compound	symmetry	method	atomic volume [Å^3/atom]	lab value
Y4Mg3Ir2	P2/m	DFT-r2SCAN	25	-
Sc3GeN2	P6_3/mmc, hexagonal	DFT-r2SCAN	14	-
CaHf15O31	P1	DFT-r2SCAN	12	-
Ti2SnO6	P-31m	DFT-HSE06	11	-
hafnium vanadium oxide HfVO4	P2/c, monoclinic	r2SCANh	10	-
Ag2Ga2TeSe3	C2, monoclinic	DFT-r2SCAN	26	-
sodium telluride	Fm-3m, cubic	DFT-r2SCAN	32	volume = 32.42 Å³/atom (diffraction)
As4Se3S3	Pmc21	HSE06+D3	21	-
Hf2Hg	I4/mmm	r2SCAN+rVV10	21	-
lanthanum tin oxide La2SnO5	Pnma, orthorhombic	DFT-r2SCAN	16	-
titanium rhodium arsenide TiRhAs	Pnma, orthorhombic	DFT-PBEsol	15	volume = 14.88 Å³/atom (diffraction)
holmium stannate pyrochlore	-	r2SCANh	13	-
yttrium germanide YGe2	Cmmm, orthorhombic	DFT-PBEsol	21	-
YNb3O9	P21/m	DFT-r2SCAN	12	-
strontium tantalum oxide SrTa6O16	Amm2, orthorhombic	r2SCANh	13	-
strontium hafnium titanium oxide Sr4Hf3TiO12	P-1, triclinic	PBE0	13	-
intermetallic Ni2Pd3	C2/c, monoclinic	DFT-r2SCAN	13	-
spinel Mn ferrite	-	r2SCAN+U	11	volume = 10.96 Å³/atom (diffraction)
barium indium oxide Ba6In2O	P2_1/c, monoclinic	DFT-r2SCAN	40	-
indium selenide chloride	P2_1/c, monoclinic	HSE06+D3	26	-
intermetallic IrGa2	Fm-3m, cubic	r2SCAN+rVV10	17	IrGa2 (Cmcm): volume = 15.32 Å³/atom (diffraction)
indium molybdenum oxide In2MoO6	P4_2/mnm, tetragonal	r2SCANh	12	-
intermetallic Li6Hg3Tl	P2_1/m, monoclinic	DFT-r2SCAN	18	-
intermetallic LuMn6Sn6	P6/mmm, hexagonal	DFT-r2SCAN	19	-
Nb4Co2N	Fd-3m	DFT-r2SCAN	14	-
CuCdAlTe3	Cc	DFT-r2SCAN	30	-
Y5Zr3N8	R-3m	DFT-r2SCAN	13	-
zinc beryllium oxide ZnBeO2	Pna2_1, orthorhombic	DFT-r2SCAN	9	-
BeGa2O4	Pnma	r2SCAN+U	9	-
CdAsP	Pna2_1, orthorhombic	HSEsol	25	-
ordered Cd0.8Zn0.2S	R3m, rhombohedral	DFT-r2SCAN	24	-
alpha-titanium sesquioxide	-	DFT-r2SCAN	10	volume = 10.44 Å³/atom (diffraction)